- Li4Ag2ZnGe (R3m), +0.75% uniaxial strain along [0001]: DFT-PBEsol average lateral strain -0.152 %
- tetragonal Ni2Fe2Mn (I4mm, no. 107): MEAM (force field) volume 11.6 Å³ per atom
- cubic Sn (elemental tin) (Fd-3m, no. 227), at 8 GPa: PET-MAD-S 1.6 (machine-learned potential) volume 30.8 Å³ per atom [expt.: Sn (Fd-3m) at ambient pressure: volume = 34.19 Å³/atom (diffraction)]
- MnFeNi2 (Pmmm), +2% biaxial strain in the (001) plane, other dimensions held: AM05 net spin moment 0.00 μ_B/atom
- hexagonal GaBP2 (P-6m2, no. 187): rVV10 Voigt–Reuss–Hill shear modulus 24.54 GPa, Young's modulus (Voigt–Reuss–Hill average) 63.33 GPa, C11 228.2 GPa, C12 111.8 GPa, C13 3.04 GPa
- rhombohedral AlGaSc2O6 (R3, no. 146): DFT-PBE (remark: doubtful) effective mass of electrons 2.13 m0
- tetragonal Cu2S (cuprous sulfide) (I41/amd, no. 141), +2.25% biaxial strain in the (001) plane: DFT (LDA) theoretical E_gap 0.00 eV [expt.: unstrained Cu2S (chalcocite, P21/c): band gap = 1.2 eV (direct)]
- trigonal SnSiGe2 (P31m, no. 157), -1.5% biaxial strain in the (0001) plane: DFT-PBEsol volume 24.2 Å³ per atom
- hcp vanadium metal (P63/mmc, no. 194): SevenNet-0 (machine-learned potential) volume 13.8 Å³ per atom [expt.: V (Im-3m): volume = 13.89 Å³/atom (diffraction)]
- triclinic BaP2Cr2O8 (P1, no. 1): PBE+U net spin moment 0.61 μ_B/atom
- cubic CdAl2Se4 (cadmium aluminum selenide) (Fd-3m, no. 227): PET-OMat-S (machine-learned potential) Voigt–Reuss–Hill shear modulus 25.70 GPa, Young's modulus (Voigt–Reuss–Hill average) 68.02 GPa, C11 80.28 GPa, C12 56.06 GPa, C44 42.31 GPa, ν (Hill average) 0.323
- tetragonal NbTaCN (P4/mmm, no. 123): PET-OMAD-S (machine-learned potential) C44 107.4 GPa, ν (Hill average) 0.287, aggregate compressional wave velocity VP 6.670 km s⁻¹, aggregate shear-wave velocity VS 3.647 km s⁻¹, Debye temperature from elastic constants 549.2 K
- monoclinic W3Ti2 (C2/m, no. 12): DFT-PBEsol average DOS within approximately ±0.2 eV of the Fermi level 1.065 states/eV per atom
- orthorhombic NbY2LaO7 (Cmcm, no. 63): DFT-PBE theoretical smallest direct gap 3.071 eV
- rhombohedral TlMo6Te8 (R-3, no. 148): DFT-PBEsol volume 24.8 Å³ per atom
- Ba2TiMoO6 (P4/mmm), -2.4% uniaxial strain along [110]: PET-MAD-S 1.6 (machine-learned potential) volume 12.8 Å³ per atom
- hexagonal VCu2MgO4 (P-6m2, no. 187), -1.5% biaxial strain in the (0001) plane, other dimensions held: DFT-PBE average nearest-neighbor distance 1.921 Å, distance from vanadium to the closest atom in its first coordination shell 1.871 Å, largest V–ligand distance in the first coordination shell 1.881 Å
- In2CTe (R3m), +1.5% uniaxial strain along [0001]: DFT-PBE lattice parameter along the a axis 3.992 Å, lattice parameter c 22.38 Å, density 5.955 g/cm3, average nearest-neighbor distance 2.393 Å, distance from tellurium to the closest atom in its first coordination shell 2.827 Å, largest Te–ligand distance in the first coordination shell 3.267 Å
- rhombohedral Al3CuEr2 (R-3m, no. 166), -1.6% uniaxial strain along [0001]: SevenNet-0 (machine-learned potential) ΔE vs. the undeformed cell 1.495 meV/atom, axial stress under uniaxial loading (tensile positive) -1.604 GPa
- tetragonal Ni2KSe2 (I4/mmm, no. 139): SevenNet-0 (machine-learned potential) volume 20.9 Å³ per atom [expt.: volume = 20.49 Å³/atom (300 K, diffraction)]
- hexagonal WS2 (tungsten disulphide) (P63/mmc, no. 194), +4.5% shear strain between [11-20] and [0001]: PBE+D3(BJ) average nearest-neighbor distance 2.405 Å, distance from sulfur to the closest atom in its first coordination shell 2.405 Å, largest S–ligand distance in the first coordination shell 2.409 Å
- KMnBi (P4/nmm): r²SCAN+rVV10 volume 30.6 Å³ per atom
- tetragonal OsFeSr2O6 (I4/mmm, no. 139): DFT-PBE (remark: doubtful: the run may have ended in a false, metastable or unconverged electronic or spin state) net spin moment 0.20 μ_B/atom
- tetragonal LiKTe (P4/nmm, no. 129), -1.5% biaxial strain in the (001) plane: GW (G0W0@PBE) theoretical smallest direct gap 3.923 eV